First-principles data

Co5 Mn1 Ni4 (space group P3m1, #156), under uniaxial strain of +3% in the [1-100] direction; MEAM (force field); strain energy E<sub>s</sub> 7.005 meV/atom; uniaxial tensile stress (negative in compression) 6.623 GPa
O5 Ta2 (space group I4/mmm, #139), external pressure of 5 GPa; r2SCAN+rVV10; calculated lowest direct band-gap energy E<sub>dir</sub> 2.192 eV [expt.: O5 Ta2 (Amm2) at ambient pressure: band gap = 4.0 eV (powder, diffuse reflectance)]